Calculated properties

Within DFT-PBEsol, Au1 Si3 Sr1 [I4mm, tetragonal] is found to have a volume of 19.0 Å³/atom.

Experimentally, GeSe (Pnma) has a volume of 22.57 Å³/atom (diffraction). orthorhombic GeSe was studied in DFT (LDA), where its volume equals 21.4 Å³/atom.

Within DFT-PBEsol, VTaNbC3 [Imm2] is found to have a volume of 10.3 Å³/atom.

Within PBE+D3(BJ), Mo2 Nb1 S3 Se3 [Cm, monoclinic] is found to have a volume of 18.6 Å³/atom.